Computed values

Ga3AlP2Sb2 (R3m), +2.4% uniaxial strain along [11-20] / PBEsol (remark: without LO-TO splitting) / top zone-centre optical mode 424 cm^-1
V3Cr (P4/mmm, no. 123) / optPBE-vdW (remark: without LO-TO splitting) / top zone-centre optical mode 289 cm^-1
ordered ZnS0.6Se0.2Te0.2 (R3m, no. 160), ε_biax = +3% in the (10-10) plane, all other strains zero / PET-OMat-S (machine-learned potential) (remark: without LO-TO splitting) / top zone-centre optical mode 292 cm^-1
TaRuCo (P63/mmc, no. 194), +3% strain applied along the [0001] axis / MACE-MPA-0 (machine-learned potential) (remark: without LO-TO splitting) / top zone-centre optical mode 237 cm^-1
Mg2Pd2Al (Immm, no. 71), +1% strain applied along the [001] axis / PET-OMAD-S (machine-learned potential) (remark: without LO-TO splitting) / top zone-centre optical mode 376 cm^-1
Hf3ScTi4As4 (I4mm, no. 107), with the lattice vectors of Hf3ScTi4P4 / r2SCAN (remark: without LO-TO splitting) / top zone-centre optical mode 403 cm^-1
Ta2CrIr (P4/mmm), -2.4% biaxial strain in the (001) plane / r2SCAN (remark: without LO-TO splitting) / top zone-centre optical mode 286 cm^-1
ordered GaP0.2As0.8 (I-4m2, no. 119) / HSE06 (remark: without LO-TO splitting) / top zone-centre optical mode 361 cm^-1
Zn3Al (C2/m, no. 12), +1% (010) biaxial strain / r2SCAN (remark: without LO-TO splitting) / top zone-centre optical mode 276 cm^-1
ordered Ga0.5Al0.5Sb (Pmm2, no. 25) / LDA (remark: without LO-TO splitting) / top zone-centre optical mode 330 cm^-1
PdCoO2 delafossite / r2SCAN (remark: without LO-TO splitting) / top zone-centre optical mode 715 cm^-1; vs experimental value: highest zone-centre phonon = 730 cm⁻¹ (delafossite, single crystal)
Ti3SiN2 (P63/mmc, no. 194) / PET-MAD-S 1.6 (machine-learned potential) (remark: without LO-TO splitting) / top zone-centre optical mode 560 cm^-1
IrPdCuGa (F-43m) / HSE12s (remark: without LO-TO splitting) / top zone-centre optical mode 217 cm^-1
ordered AlSeBr0.25Cl0.25I0.5 (P1, no. 1), with the lattice vectors of Al4Te4BrClI2 / rVV10 (remark: without LO-TO splitting) / top zone-centre optical mode 503 cm^-1
ordered Cd0.2Hg0.4Zn0.4Se (I-4m2, no. 119), -1% (001) biaxial strain / PET-OMat-S (machine-learned potential) (remark: without LO-TO splitting) / top zone-centre optical mode 204 cm^-1
LiPtIn2 (Fm-3m, no. 225) / r2SCAN (remark: without LO-TO splitting) / top zone-centre optical mode 300 cm^-1
SrYNO (P4/mmm) / BLYP (remark: without LO-TO splitting) / top zone-centre optical mode 417 cm^-1
ZrW2S5Se (Cm, no. 8), ε_biax = +2.25% in the (001) plane, all other strains zero / rVV10 (remark: without LO-TO splitting) / top zone-centre optical mode 397 cm^-1
TaAu (P4/nmm, no. 129), -1.2% strain applied along the [100] axis / EAM (force field) (remark: without LO-TO splitting) / top zone-centre optical mode 134 cm^-1
ordered SnGe1.5Si0.5N4 (R3m, no. 160), +0.75% strain applied along the [0001] axis / r2SCAN (remark: without LO-TO splitting) / top zone-centre optical mode 898 cm^-1
ordered In0.2Al0.8Sb0.2As0.8 (R3m, no. 160), -1% (11-20) biaxial strain / HSE06 (remark: without LO-TO splitting) / top zone-centre optical mode 389 cm^-1
hafnium digermanide (Cmcm, no. 63), -3% (010) biaxial strain / r2SCAN (remark: without LO-TO splitting) / top zone-centre optical mode 266 cm^-1
La2Rh3Ge (R-3m, no. 166), ε_biax = -4.5% in the (0001) plane, all other strains zero / r2SCAN (remark: without LO-TO splitting) / top zone-centre optical mode 299 cm^-1
In6P4SbAs (Cm, no. 8) / r2SCAN (remark: without LO-TO splitting) / top zone-centre optical mode 321 cm^-1
Nb2Cr (I4/mcm, no. 140) / MACE-MPA-0 (machine-learned potential) (remark: without LO-TO splitting) / top zone-centre optical mode 216 cm^-1
rhombohedral KNbO3 (R3m), +3% shear strain between [11-20] and [1-100] / r2SCAN+D3(BJ)-ATM (remark: without LO-TO splitting) / top zone-centre optical mode 592 cm^-1; vs experimental value: unstrained KNbO3 (R3m): highest zone-centre phonon = 600 cm⁻¹ (A1(TO) frequency)
Co2NiAl (P4/mmm, no. 123), -1% strain applied along the [110] axis / PBEsol (remark: without LO-TO splitting) / top zone-centre optical mode 368 cm^-1
HfAl5 (Cmmm, no. 65) / PBEsol (remark: without LO-TO splitting) / top zone-centre optical mode 323 cm^-1
MgPb2SnSe4 (C2/m, no. 12), pressurized to 1 GPa / PBEsol (remark: without LO-TO splitting) / top zone-centre optical mode 205 cm^-1
Co3Si (Pm-3m, no. 221), +0.75% (111) biaxial strain / SevenNet-l3i5 (machine-learned potential) (remark: without LO-TO splitting) / top zone-centre optical mode 292 cm^-1
Ti5MoCo4 (P4/mmm, no. 123), ε_biax = +1.5% in the (110) plane, all other strains zero / r2SCAN (remark: without LO-TO splitting) / top zone-centre optical mode 322 cm^-1
TaAlCo4 (F-43m, no. 216), with the lattice vectors of TaNiCo4 / PET-OMat-S (machine-learned potential) (remark: without LO-TO splitting) / top zone-centre optical mode 404 cm^-1